First-principles data

When the (11-20) In<sub>2</sub>Ga<sub>2</sub>AlAs<sub>5</sub> surface in R3m (film 6.3 angstroms in thickness) is calculated with DFT (LDA) (remark: doubtful: it includes the strain energy of another functional's geometry), the surface energy is 0.76 J/m².
We ran DFT-PBEsol on a Cu atom occupying a Ga lattice site (Cu<sub>Ga</sub>) in Li<sub>3</sub>Ga<sub>2</sub> in R-3m (1-in-14 replacement) and found that its density of states within about 0.4 eV of the Fermi level is 0.207 states/eV per atom.
When Li in Fm-3m is calculated with rSCAN, the bulk modulus is 13 GPa. In the lab, Li (Im-3m) shows a bulk modulus of 11.8 GPa (298 K, isothermal).
When the (100) surface of SiO2 in P21 (13.1 Å film) is calculated with revTPSS, the ionization potential is 6.51 eV. In experiments on SiO2 (amorphous), the ionisation energy is 9.4 eV.
We ran DFT-PBE on the (001) Ti<sub>2</sub>NbCN<sub>2</sub> surface in Immm (film 4.6 angstroms in thickness) and found that its density of states within about 0.2 eV of the Fermi level is 0.440 states/eV per atom.
When CaCdF<sub>4</sub> in C2/m is calculated with SevenNet-l3i5 (machine-learned potential) (remark: without LO-TO splitting), the highest zone-center phonon frequency is 357 cm⁻¹.
We ran DFT-PBE on a Pd atom occupying a Pt lattice site (Pd<sub>Pt</sub>) in Pt<sub>2</sub>Si<sub>3</sub> in P6<sub>3</sub>/mmc (1-in-12 replacement) and found that its density of states within about 0.4 eV of the Fermi level is 0.295 states/eV per atom.
We ran DFT-PBEsol on the (001) Ta<sub>2</sub>NbC<sub>3</sub> surface in Immm (film 14.2 angstroms in thickness) and found that its density of states within about 0.2 eV of the Fermi level is 0.422 states/eV per atom.
When a Zr atom occupying a Ta lattice site (Zr<sub>Ta</sub>) in ordered Ta<sub>0.5</sub>Nb<sub>0.5</sub>Ru in P4/mmm (1-in-8 replacement) is calculated with DFT-PBE, the substitution energy is -0.24 eV.
When the (11-20) GeSi<sub>5</sub> surface in P3m1 (H-capped slab of thickness 3.9 Å) is calculated with HSE06@PBE, the electron affinity is 2.63 eV.
We ran DFT-r2SCAN on a neutral vacant Tl site (Va<sub>Tl</sub>) in Li<sub>3</sub>TlTe<sub>3</sub> in Pm-3m (28-atom cell, μ<sub>i</sub> = μ<sub>i</sub>(pure element)) and found that its formation energy is 1.56 eV.
When a neutral vacant Mg site (Va<sub>Mg</sub>) (6-fold site) in Mg<sub>3</sub>Sb<sub>2</sub> in C2/m (biaxial ε<sub>∥</sub> = -2% on (10-10), 30 atoms/cell) is calculated with HSEsol, the largest spin moment on one atom is 0.000 μB.
We ran SevenNet-l3i5 (machine-learned potential) on the (111) surface of Ni in Fm-3m (18.0 Å film) and found that its surface energy is 1.93 J/m². When Ni (Fm-3m) is measured, the mean surface energy is 2.28 J/m² (crystal-vapor).
We ran PET-OMat-S (machine-learned potential) on an In atom occupying a Ge lattice site (In<sub>Ge</sub>) (site 2 of 6) in ordered Ge<sub>0.75</sub>Si<sub>0.25</sub> in P3m1 (1-in-24 replacement) and found that its substitution energy is 0.94 eV.
When monoclinic ordered In0.5Ga0.5AlSeS2 in Pm is calculated with DFT-PBEsol, the formation energy is -0.73 eV per atom.
When CrCoCu in Imm2 is calculated with DFT-PBEsol, the density of states within about 0.2 eV of the Fermi level is 0.961 states/eV per atom and the mean Fermi velocity is 2.452 10⁵ m/s.
We ran revPBE+D3(BJ) on RbAu<sub>3</sub>Se<sub>2</sub> in P-3m1 and found that its computed widest gap near the Fermi level is 1.880 eV and its computed gap between filled and empty levels is 1.880 eV.
When a Pb atom occupying an In lattice site (Pb<sub>In</sub>) in Ti<sub>2</sub>InN MAX phase (1-in-8 replacement) is calculated with DFT-PBEsol, the density of states within about 0.4 eV of the Fermi level is 0.540 states/eV per atom.
When the (11-20) MnCo surface in P-6m2 (film 6.1 angstroms in thickness) is calculated with DFT-PBE (remark: doubtful), the work function is 4.41 eV.
We ran revPBE on Ge<sub>3</sub>Si<sub>2</sub>C in Imm2 and found that its density of states within about 0.2 eV of the Fermi level is 0.057 states/eV per atom.
We ran AM05 on tetragonal CaTiO<sub>3</sub> perovskite and found that its computed band gap is 2.32 eV. Measurements on CaTiO3 (Pnma) find a band gap of 3.4 eV (ceramic, approximate).
We ran DFT-r2SCAN on an atomically thin sheet of orthorhombic PdS<sub>2</sub> in Pbca (2-layer) and found that its computed band gap is 0.76 eV. In the lab, bulk PdS2 (Pbca) shows a band gap of 0.7 eV.
We ran DFT-PBEsol on the (100) Mn<sub>2</sub>Sb surface in P4/nmm (film 9.7 angstroms in thickness) (remark: not the ground state) and found that its work function is 4.26 eV.
We ran mBJ on InGaSc2O6 in Cm and found that its computed band gap is 4.75 eV.
We ran DFT-r2SCAN on the (110) AgNiCuAl surface in P4mm (film 6.2 angstroms in thickness) (remark: doubtful: it includes the strain energy of another functional's geometry) and found that its surface energy is 1.43 J/m².
We ran DFT-PBE on a (001)-oriented film of NiCu (parent-cubic {311} orientation, thickness of about 8 Å, with replacement of the outermost copper by silver) and found that its net magnetic moment is 0.17 μB per atom.
When an atomically thin sheet of WSTe in P-3m1 (5-layer) is calculated with PBE+D3(BJ), the cleavage energy is 0.64 J/m².
When the (111) L12 TiZn<sub>3</sub> surface (film 8.9 angstroms in thickness) is calculated with DFT (LDA), the density of states within about 0.2 eV of the Fermi level is 0.866 states/eV per atom.
When a C atom occupying a N lattice site (C<sub>N</sub>) (next to 1 Hf and 5 Ti) in ordered Hf<sub>0.5</sub>Ti<sub>1.5</sub>N in Amm2 (1-in-8 replacement) is calculated with DFT-r2SCAN, the lattice constant a is 3.101 Å, the lattice constant b is 7.017 Å, the lattice constant c is 7.266 Å, the mean distance from the doped site to its 6 nearest neighbours is 2.134 Å and the change in volume per atom is 0.739 %.
When the (110) ordered Ga<sub>0.5</sub>Al<sub>0.5</sub>N surface in P4/mmm (film 14.5 angstroms in thickness) is calculated with PBE0@PBE, the ionization potential is 5.49 eV.
We ran DFT-PBEsol on the (110) Hf<sub>2</sub>Pd surface in I4/mmm (film 4.6 angstroms in thickness) (remark: doubtful) and found that its density of states within about 0.2 eV of the Fermi level is 1.247 states/eV per atom.
When a sheet of Cu2WS2Se2 in Fmm2 (1 layer) is calculated with PBE+D3(BJ), the cleavage energy is 0.43 J/m².